DFT results

Compound  Symmetry  Case  Method  Remark  Result  measured
Cu6 Nb1 Ti5  #71  -  vdW-DF-cx  doubtful: it includes the strain energy of another functional's geometry  ΔH$_{f}$ -0.04 eV per atom  -
Cd1 Hg1 Te4 Zn2  #8  biaxially strained by -0.5% in the (001) plane  DFT-LDA  -  theoretical VBM–CBM gap 0.15 eV  -
Hf1 N2 O1 Zr1  #107  at the lattice parameters of HfTiN$_{2}$O  DFT-LDA  -  theoretical smallest valence-to-conduction band gap at the same k-point 1.906 eV  -
Al3 Ni2 Ru1  #164  biaxially strained by +0.75% in the (11$\bar{2}$0) plane  r²SCAN  -  perpendicular strain ε$_{⊥}$ along the (11$\bar{2}$0) normal -0.569 %  -
Al3 F4 S4 Sc1  #156  -  rVV10  -  effective mass of electrons 0.99 m_e  -
As2 Ba3 Cr2 O5 Sc2  #139  biaxially strained by -1% in the (100) plane  GGA-PBEsol  -  average DOS within approximately ±0.4 eV of the Fermi level 0.286 states/eV per atom; largest atomic spin magnetic moment 2.582 μ_B; strain energy per atom 1.495 meV/atom; mean in-plane stress (negative in compression) -1.337 GPa  -
Be4 Cd1 Te5  #156  -  DD-PBE0  -  theoretical smallest valence-to-conduction band gap at the same k-point 1.948 eV  -
SrZrSe$_{3}$ (strontium zirconium selenide)  #62  -  GGA-PBEsol  doubtful: the gap is so narrow that the bands may be inverted  effective mass of electrons 0.42 m_e  -
C4 O1 Ti5  #166  -  DFT-LDA  doubtful: it includes the strain energy of another functional's geometry  ΔH$_{f}$ -1.36 eV per atom  -
Ag1 Au3 Hg10 Mg2  #8  -  GGA-PBEsol  -  average DOS within approximately ±0.4 eV of the Fermi level 0.320 states/eV per atom  -
SrCu  P63/mmc  -  r²SCAN  -  elastic stiffness c33 38.58 GPa; elastic stiffness c44 6.83 GPa; Poisson's ratio from the Hill-averaged bulk and shear moduli 0.296; isotropic aggregate V$_{P}$ 3.221 km s⁻¹; polycrystalline transverse sound velocity 1.734 km s⁻¹; Debye temperature derived from elastic moduli 183.2 K  -
YAgMo$_{2}$O$_{8}$ (silver yttrium double molybdate)  #164  -  GGA-PBEsol  doubtful: two programs disagree under PBEsol  effective mass of electrons 2.39 m_e  -
TaRuN  P4/nmm  -  OFR2  -  average DOS within approximately ±0.2 eV of the Fermi level 0.671 states/eV per atom  -
Cl1 Cu1 I1  #2  +1.5% uniaxial deformation along [100], cell otherwise fixed  r2SCAN+D3(BJ)  -  mean nearest-neighbor separation 2.375 Å; shortest Cl–neighbor distance in the first coordination shell 2.284 Å; maximum first-shell bond length around chlorine 2.308 Å  -
MgIn2Se2Te2  C2  -1.2% biaxial strain in the (001) plane  evGW0@r2SCAN  -  theoretical smallest valence-to-conduction band gap at the same k-point 2.282 eV  -
Al1 Au1 F5  #85  -  r2SCAN-L  doubtful: differences from other cells or methods may come from unequal k-meshes, smearings or other settings  average DOS within approximately ±0.4 eV of the Fermi level 0.180 states/eV per atom  -
Al4 Co1 Ni1 Rh2  #123  -  DFT-LDA  doubtful: it includes the strain energy of another functional's geometry  ΔH$_{f}$ -0.86 eV per atom  -
Hf2TiSnTe6S2  P2/m  -  HSE  doubtful: it includes the strain energy of another functional's geometry  ΔH$_{f}$ -0.85 eV per atom  -
C$_{22}$H$_{14}$N$_{2}$  #14  under an applied pressure of 1.5 GPa  HSE06+D3(BJ)  -  theoretical smallest valence-to-conduction band gap at the same k-point 2.765 eV  -
cubic Ba$_{2}$BiTaO$_{6}$  -  -  r²SCAN  -  theoretical smallest valence-to-conduction band gap at the same k-point 2.988 eV  Ba2BiTaO6 (R-3): band gap = 3.2 eV (film, 40 nm, optical absorption)
Be1 Cd1 Pb2 S4  #156  at the lattice parameters of Pb$_{2}$CdBeSe$_{4}$  r²SCAN  -  effective mass of electrons 0.97 m_e  -
Ag1 Pt5  #65  -  DFT-LDA  -  average DOS within approximately ±0.2 eV of the Fermi level 1.157 states/eV per atom  -
Co2 Cr1 N1 Pd1  #123  -  PET-OMat-S (machine-learned potential)  -  bulk modulus B 170 GPa  -
Lu3 Sb4 Sc1  #221  +3% strain applied along the [111] axis  r²SCAN  doubtful  strain energy per atom 3.683 meV/atom  -
TlAgMnSnBr6  R3  -  DFT-LDA  -  total magnetic moment per atom 0.50 μB/atom  -
Al8 Co1 Pt2 Ru5  #139  biaxially strained by -2% in the (100) plane  vdW-DF2  -  average DOS within approximately ±0.4 eV of the Fermi level 0.470 states/eV per atom  -
ordered SnSe$_{0.5}$Te$_{0.5}$  #31  +2.4% strain applied along the [100] axis  GW (G0W0 from HSE06)  -  theoretical smallest valence-to-conduction band gap at the same k-point 1.061 eV  -
Cs2 H2 Te1  #15  +2% equibiaxial strain in (010), other strain components zero  MS-PBEl  doubtful  reciprocal of the direction-averaged inverse hole effective mass 3.037 m_e  -
Ca2 Co1 Zn2  #71  -  PET-OMat-S (machine-learned potential)  -  Voigt–Reuss–Hill shear modulus 19.03 GPa; Young's modulus E in the Hill approximation 50.04 GPa; Poisson's ratio from the Hill-averaged bulk and shear moduli 0.315; isotropic aggregate V$_{P}$ 4.133 km s⁻¹; polycrystalline transverse sound velocity 2.149 km s⁻¹; Debye temperature derived from elastic moduli 256.5 K  -
Ti$_{2}$GaC MAX phase  -  +3% equibiaxial strain in (11$\bar{2}$0), other strain components zero  r²SCAN  -  average DOS within approximately ±0.2 eV of the Fermi level 0.327 states/eV per atom; strain energy per atom 25.95 meV/atom; mean in-plane stress (negative in compression) 9.663 GPa  -
Mn3CdGe2  P6/mmm  -  DFT-LDA  -  total magnetic moment per atom 0.90 μB/atom  -
ZrHf4Co  P4/mmm  on the lattice of ZrTi4Co  LDA (VWN)  -  average DOS within approximately ±0.2 eV of the Fermi level 0.895 states/eV per atom  -